First-principles data

r2SCAN+D3(BJ) predicts that Cu2As2ClF9 (P1) (dopants on mutually distant sites) (remark: not the ground state) has a lattice constant a of 6.986 Å, a lattice constant b of 8.447 Å, a lattice constant c of 8.362 Å and a shortest distance between the two Cl atoms of 4.137 Å. r2SCAN gives Hf on the Zn site in ilmenite-type ZnGeO3 (R-3) (substitution level 1/8) a lattice constant a of 5.043 Å, a lattice constant c of 14.02 Å, a mean distance from the doped site to its 3 nearest neighbours of 2.074 Å and a change in volume per atom of 3.890 %. HSE06 gives MnWO4 (Cmcm) (remark: not the ground state) a lattice constant a of 5.867 Å, a lattice constant b of 8.863 Å and a lattice constant c of 6.739 Å. r2SCAN predicts that SnSiO4 (Cmmm) has a lattice constant a of 6.251 Å, a lattice constant b of 6.422 Å and a lattice constant c of 2.945 Å. r2SCAN gives Sr2ZnReO6 (I4/m) a lattice constant a of 5.551 Å, a lattice constant c of 8.099 Å, a density of 6.957 g/cm³, a mean distance to the nearest neighbour of 2.074 Å and a mean distance from Sr to its 12 nearest neighbours of 2.813 Å. Experimentally, it has a = 5.579, c = 8.005 Å (neutron diffraction). r2SCAN predicts that ScRhPt2 (P4/mmm) has a lattice constant a of 3.925 Å and a lattice constant c of 3.995 Å. r2SCAN predicts that F on the O site (4-fold site) in pyrochlore Mn2Sb2O7 (substitution level 1/28) (remark: not the ground state) has a lattice constant a of 10.21 Å, a mean distance from the doped site to its 4 nearest neighbours of 2.400 Å and a change in volume per atom of 1.803 %. r2SCAN gives Pb substituting for In in Sc6In2O (Fm-3m) (1 in 8) a lattice constant a of 8.981 Å, a mean distance from the doped site to its 12 nearest neighbours of 3.193 Å and a change in volume per atom of 0.198 %. r2SCAN+rVV10 predicts that Fe on the Os site in OsClBr3 (Cc) (substitution level 1/6) has a lattice constant a of 7.216 Å, a lattice constant b of 14.41 Å, a lattice constant c of 6.260 Å, a mean distance from the doped site to its 6 nearest neighbours of 2.556 Å and a change in volume per atom of 0.875 %. r2SCAN predicts that Sc on the Sn site in ζ′-Au5Sn (substitution level 1/4) has a lattice constant a of 5.108 Å, a lattice constant c of 14.55 Å, a mean distance from the doped site to its 12 nearest neighbours of 2.910 Å and a change in volume per atom of -0.696 %. r2SCAN predicts that Sb on the Ge site (site 7 of 7) in SnSi6Ge7 (Cm) (substitution level 1/21) has a lattice constant a of 17.30 Å, a lattice constant b of 4.011 Å, a lattice constant c of 9.747 Å, a mean distance from the doped site to its 4 nearest neighbours of 2.590 Å and a change in volume per atom of 0.932 %. r2SCAN predicts that VSn (P6/mmm) has a lattice constant a of 5.436 Å, a lattice constant c of 4.621 Å, a density of 7.146 g/cm³, a mean distance to the nearest neighbour of 2.743 Å and a shortest distance between two atoms of 2.718 Å.